Simulation summary

cubic CsO6Te2 [Fd-3m] / r2SCAN meta-GGA / volume: 15.8 Å3/atom; vs expt.: volume 15.27 Å³/atom (233 K, diffraction)
orthorhombic SiTi [Cmmm], under uniaxial strain of +2% in the [010] direction / DFT (PBE) / unit-cell edge length a: 3.621 Å / lattice constant b: 4.298 Å / c: 3.792 Å / ρ: 4.275 g cm⁻³ / mean NN distance: 2.621 Å / shortest Si–X distance (X in the first shell): 2.621 Å; vs expt.: unstrained SiTi (orthorhombic, Pnma): density 4.32 g/cm³ (theoretical density)